CdBe4S2Se3 (No. 44) (-3% strain applied along the [010] axis) was studied in SCAN+rVV10, where its average volume per atom equals 17.5 Å³ per atom.
Within PBEsol, wurtzite ZnSe (No. 186) is found to have an average volume per atom of 22.4 Å³ per atom. Experiment gives it a volume of 22.39 Å³/atom (diffraction).
H4SnAs2F2 (No. 12) was studied in LDA, where its average volume per atom equals 14.0 Å³ per atom.
Within r2SCAN, SnSi4 (Imma) is found to have an average volume per atom of 22.6 Å³ per atom.
RuAl3 (No. 164) was studied in SG4, where its average volume per atom equals 15.0 Å³ per atom.
ordered GaP0.8Sb0.2 (No. 160) (pressure: 4.5 GPa) was studied in SG4, where its average volume per atom equals 20.3 Å³ per atom.
zinc-blende CuO was studied in r2SCAN, where its average volume per atom equals 11.1 Å³ per atom. Measurements on CuO (C2/c) find a volume of 10.11 Å³/atom (diffraction).
antifluorite Mg2Si was studied in r2SCANh, where its average volume per atom equals 21.0 Å³ per atom. As measured, it has a volume of 21.34 Å³/atom (diffraction).
TaNiCoCu3 (No. 160) was studied in PBEsol, where its average volume per atom equals 11.9 Å³ per atom.
Y3Pd2Ga (No. 123) was studied in r2SCAN, where its average volume per atom equals 21.9 Å³ per atom.
Ti3C2N (No. 71) was studied in HSE06, where its average volume per atom equals 9.7 Å³ per atom.
Within r2SCAN+D3(BJ), SiH3I (No. 31) (pressure: 3 GPa) is found to have an average volume per atom of 15.5 Å³ per atom. Experimentally, SiH3I (P21/c) at ambient pressure has a volume of 19.59 Å³/atom (diffraction).
Within HSE06, MgPt2In (No. 25) is found to have an average volume per atom of 16.7 Å³ per atom.
Within PET-OMat-S (machine-learned potential), Na2Ga2SeTe3 (C2) is found to have an average volume per atom of 33.2 Å³ per atom.
Within PET-OMat-S (machine-learned potential), MoCo2 (Immm) (+1% biaxial strain in the (001) plane) is found to have an average volume per atom of 12.3 Å³ per atom.
Within HSEsol, La2CuPtAu2Ge4 (No. 21) is found to have an average volume per atom of 19.3 Å³ per atom.
Within r2SCAN+rVV10, Pb3O4 (No. 14) is found to have an average volume per atom of 18.3 Å³ per atom. As measured, Pb3O4 (Pbam) has a volume of 18.19 Å³/atom (180 K, diffraction).
Pb3SSeTe (No. 107) was studied in PBEsol, where its average volume per atom equals 29.4 Å³ per atom.
RuPdNi2Si2 (No. 99) was studied in WC, where its average volume per atom equals 12.3 Å³ per atom.
Within LDA, K2H2S (No. 15) is found to have an average volume per atom of 18.5 Å³ per atom.
Within PBEsol, FeCuC5N6O (No. 107) (biaxially strained by +1.2% in the (001) plane) is found to have an average volume per atom of 19.6 Å³ per atom.
CuPt-ordered Ga0.5Al0.5As was studied in PET-OMat-S (machine-learned potential), where its average volume per atom equals 23.7 Å³ per atom.
Within r2SCAN, SnP (I4mm) is found to have an average volume per atom of 22.4 Å³ per atom.
Within GAM, Mg2In2BrCl5 (I4/mmm) is found to have an average volume per atom of 27.0 Å³ per atom.
Within HSE06+D3(BJ), ordered Zr0.5Ti0.5Se2 (No. 10) (biaxially strained by +3% in the (100) plane) is found to have an average volume per atom of 23.1 Å³ per atom. When unstrained Zr0.5Ti0.5Se2 (P2/m) is measured, the volume is 23.13 Å³/atom (diffraction).
Within MACE-MPA-0 (machine-learned potential), ordered PbGe0.5Si0.5S4 (No. 12) is found to have an average volume per atom of 23.2 Å³ per atom.
Sn3Ge2Si (No. 156) was studied in r2SCAN, where its average volume per atom equals 28.2 Å³ per atom.
Within vdW-DF3-opt1, MgYAlSn2 (No. 156) is found to have an average volume per atom of 25.7 Å³ per atom.
Cu3Ni (No. 225) was studied in EAM (force field), where its average volume per atom equals 12.4 Å³ per atom.
Within PET-MAD-S 1.6 (machine-learned potential), BaRaSr4S6 (No. 12) is found to have an average volume per atom of 29.8 Å³ per atom.
antifluorite Na2Se (No. 225) was studied in r2SCAN, where its average volume per atom equals 25.9 Å³ per atom. Experimentally, it has a volume of 26.31 Å³/atom (diffraction).
CrFe2Pd2 (I4/mmm) was studied in PBEsol (remark: doubtful), where its average volume per atom equals 12.5 Å³ per atom.